Computed values

Q: What does HSE06 give for MnRu2Sn in P4/mmm?
A: The mean density of states in a window of roughly ±0.4 eV centred on EF is 0.355 states/eV per atom, the near-EF spin polarization is 34.88 %, the ω_max(Γ) of the simulation cell is 266.6 cm^-1 and the maximum site-projected spin moment is 4.185 μB.
Experimentally, MnRu2Sn (Fm-3m) has an ordered moment of 3.4 μB (for Mn, 15 K, neutron powder diffraction).

Q: What does r2SCAN give for MoRh6Ga in P4/mmm?
A: The mean density of states in a window of roughly ±0.4 eV centred on EF is 0.677 states/eV per atom.